DFT results

silver bromide (F$\bar{4}$3m) / PBEsol / Poisson's ratio (Hill average): 0.448 [experiment: AgBr (NaCl type, Fm-3m): Poisson's ratio = 0.397 (polycrystal, Voigt average from single-crystal elastic constants)]
cubic perovskite cesium cadmium fluoride / PBEsol / Poisson's ratio (Hill average): 0.317 / longitudinal speed of sound in a polycrystal: 4.189 km/s / transverse speed of sound in a polycrystal: 2.170 km/s / elastic Debye temperature: 276.6 K [experiment: Poisson's ratio = 0.307 (cubic perovskite, 298 K, Hill average of single-crystal elastic constants, ultrasonic pulse), longitudinal speed of sound = 4.226 km/s (cubic perovskite, 298 K, Hill average of single-crystal elastic constants, ultrasonic pulse), Debye temperature = 284.2 K (perovskite (cubic), 298 K, from elastic constants, from room-temperature elastic constants, Hill average)]
L12 lanthanum tristannide / PBEsol / Poisson's ratio (Hill average): 0.280 / longitudinal speed of sound in a polycrystal: 3.690 km/s / transverse speed of sound in a polycrystal: 2.038 km/s / elastic Debye temperature: 226.6 K [experiment: Debye temperature = 205 K (calorimetric, experimental value quoted from Bucher et al.)]
antifluorite magnesium plumbide / PBEsol / Poisson's ratio (Hill average): 0.261 / longitudinal speed of sound in a polycrystal: 3.571 km/s / transverse speed of sound in a polycrystal: 2.030 km/s / elastic Debye temperature: 225.3 K [experiment: Poisson's ratio = 0.21, Debye temperature = 244 K]
rubidium chloride (Pm$\bar{3}$m) / PBEsol / Poisson's ratio (Hill average): 0.259 / longitudinal speed of sound in a polycrystal: 3.248 km/s / transverse speed of sound in a polycrystal: 1.853 km/s / elastic Debye temperature: 198.7 K [experiment: RbCl (B1, Fm-3m): longitudinal speed of sound = 3.09 km/s (polycrystal); RbCl (Fm-3m): Poisson's ratio = 0.297 (isotropic average of measured elastic constants), Debye temperature = 165 K (calorimetric, limit T to 0 K); RbCl (NaCl structure, Fm-3m): transverse speed of sound = 1.657 km/s (polycrystal, derived from elastic constants and density, VRH average)]
Cu1 Ir1 Mo1 W1 (Pmm2) / r²SCAN / Poisson's ratio (Hill average): 0.330 / longitudinal speed of sound in a polycrystal: 5.309 km/s / transverse speed of sound in a polycrystal: 2.676 km/s / elastic Debye temperature: 368.1 K
B1 potassium hydride / PBE / Poisson's ratio (Hill average): 0.196 / longitudinal speed of sound in a polycrystal: 4.412 km/s / transverse speed of sound in a polycrystal: 2.714 km/s / elastic Debye temperature: 313.1 K
mercuric fluoride (Fm$\bar{3}$m) / PBEsol / Poisson's ratio (Hill average): 0.425 / longitudinal speed of sound in a polycrystal: 3.656 km/s / transverse speed of sound in a polycrystal: 1.320 km/s / elastic Debye temperature: 184.2 K
zinc-blende InSb (F-43m) / PBEsol / Poisson's ratio (Hill average): 0.294 / longitudinal speed of sound in a polycrystal: 3.505 km/s / transverse speed of sound in a polycrystal: 1.892 km/s / elastic Debye temperature: 192.8 K [experiment: Poisson's ratio = 0.27 (sphalerite), longitudinal speed of sound = 3.59 km/s (293 K), transverse speed of sound = 1.91 km/s (293 K), Debye temperature = 203 K (referred to 0 K)]
pyrite-type ruthenium diselenide / PBEsol / Poisson's ratio (Hill average): 0.237 / longitudinal speed of sound in a polycrystal: 5.996 km/s / transverse speed of sound in a polycrystal: 3.520 km/s / elastic Debye temperature: 449.3 K
cubic BaF2 (Fm-3m), at 12 GPa / PBEsol / Poisson's ratio (Hill average): 0.401 / longitudinal speed of sound in a polycrystal: 5.056 km/s / transverse speed of sound in a polycrystal: 2.052 km/s / elastic Debye temperature: 270.5 K [experiment: BaF2 (Fm-3m) at ambient pressure: Poisson's ratio = 0.303 (295 K, Hill average of single-crystal elastic constants), Debye temperature = 282 K (from elastic constants, ultrasonic elastic constants at low temperature); BaF2 (fluorite, Fm-3m) at ambient pressure: longitudinal speed of sound = 4.35 km/s (polycrystal), transverse speed of sound = 2.284 km/s (298 K, Hill average, pulse superposition)]
potassium fluoride (Fm$\bar{3}$m), external pressure of 10 GPa / PBE / Poisson's ratio (Hill average): 0.362 [experiment: KF (Fm-3m) at ambient pressure: Poisson's ratio = 0.275 (isotropic average of measured elastic constants)]
rock-salt CaSe (Fm-3m) / PBEsol / Poisson's ratio (Hill average): 0.227 / longitudinal speed of sound in a polycrystal: 5.020 km/s / transverse speed of sound in a polycrystal: 2.983 km/s / elastic Debye temperature: 335.2 K
NaCl-type thallium iodide / PBEsol / Poisson's ratio (Hill average): 0.323 / longitudinal speed of sound in a polycrystal: 2.048 km/s / transverse speed of sound in a polycrystal: 1.047 km/s / elastic Debye temperature: 101.7 K [experiment: TlI (Cmcm): Debye temperature = 103 K (polycrystal, calorimetric, specific heat at 1.7-20 K)]
Al1 B1 N2 (P$\bar{4}$m2), +4.5% shear, axes [001] and [100] / PBEsol / Poisson's ratio (Hill average): 0.223 / longitudinal speed of sound in a polycrystal: 12.21 km/s / transverse speed of sound in a polycrystal: 7.289 km/s / elastic Debye temperature: 1200 K
B3 aluminum antimonide / PBEsol / Poisson's ratio (Hill average): 0.273 / longitudinal speed of sound in a polycrystal: 4.683 km/s / transverse speed of sound in a polycrystal: 2.615 km/s / elastic Debye temperature: 281.0 K [experiment: Poisson's ratio = 0.268 (isotropic average of measured elastic constants), longitudinal speed of sound = 4.91 km/s, transverse speed of sound = 2.84 km/s, Debye temperature = 292 K (zincblende, 300 K)]
antifluorite potassium selenide (Fm$\bar{3}$m) / PBEsol / Poisson's ratio (Hill average): 0.285 / longitudinal speed of sound in a polycrystal: 3.514 km/s / transverse speed of sound in a polycrystal: 1.927 km/s / elastic Debye temperature: 192.2 K
cubic lithium sulfide, +1.2% equibiaxial strain in (111) / PBEsol / Poisson's ratio (Hill average): 0.174 / longitudinal speed of sound in a polycrystal: 7.059 km/s / transverse speed of sound in a polycrystal: 4.435 km/s / elastic Debye temperature: 584.9 K
B1 barium telluride / PET-OMAD-S (machine-learned potential) / Poisson's ratio (Hill average): 0.278 / longitudinal speed of sound in a polycrystal: 3.114 km/s / transverse speed of sound in a polycrystal: 1.728 km/s / elastic Debye temperature: 165.0 K
half-Heusler titanium nickel tin / PBEsol / Poisson's ratio (Hill average): 0.272 / longitudinal speed of sound in a polycrystal: 5.652 km/s / transverse speed of sound in a polycrystal: 3.162 km/s / elastic Debye temperature: 408.7 K [experiment: Poisson's ratio = 0.271 (half-Heusler, polycrystal, RUS), Debye temperature = 417 K (calorimetric, low-temperature specific heat)]
cubic boron antimonide / PBEsol / Poisson's ratio (Hill average): 0.182 / longitudinal speed of sound in a polycrystal: 5.994 km/s / transverse speed of sound in a polycrystal: 3.738 km/s / elastic Debye temperature: 468.6 K
rock-salt lithium chloride (Fm$\bar{3}$m), external pressure of 7.5 GPa / PBEsol / Poisson's ratio (Hill average): 0.254 / longitudinal speed of sound in a polycrystal: 6.814 km/s / transverse speed of sound in a polycrystal: 3.914 km/s / elastic Debye temperature: 538.1 K [experiment: LiCl (Fm-3m) at ambient pressure: Debye temperature = 422 K; LiCl (rock salt, Fm-3m) at ambient pressure: Poisson's ratio = 0.248 (295 K, Hill average of single-crystal constants, ultrasonic pulse), longitudinal speed of sound = 5.273 km/s (295 K, Hill average of measured single-crystal constants, ultrasonic pulse), transverse speed of sound = 3.052 km/s (295 K, Hill average of single-crystal constants, ultrasonic pulse)]
zinc-blende gallium arsenide (F$\bar{4}$3m), -4.5% equibiaxial strain in (111) / PBEsol / Poisson's ratio (Hill average): 0.294 / longitudinal speed of sound in a polycrystal: 5.193 km/s / transverse speed of sound in a polycrystal: 2.804 km/s / elastic Debye temperature: 336.8 K [experiment: unstrained GaAs (F-43m): Poisson's ratio = 0.24, longitudinal speed of sound = 5.12 km/s, transverse speed of sound = 3.35 km/s (single crystal, 300 K, piezoelectrically active shear mode); unstrained GaAs (zincblende, F-43m): Debye temperature = 340 K]
ordered W$_{0.5}$Mo$_{0.5}$Ge$_{0.5}$Si$_{0.5}$ (Pmm2) / PBEsol / Poisson's ratio (Hill average): 0.284 / longitudinal speed of sound in a polycrystal: 5.835 km/s / transverse speed of sound in a polycrystal: 3.204 km/s / elastic Debye temperature: 430.3 K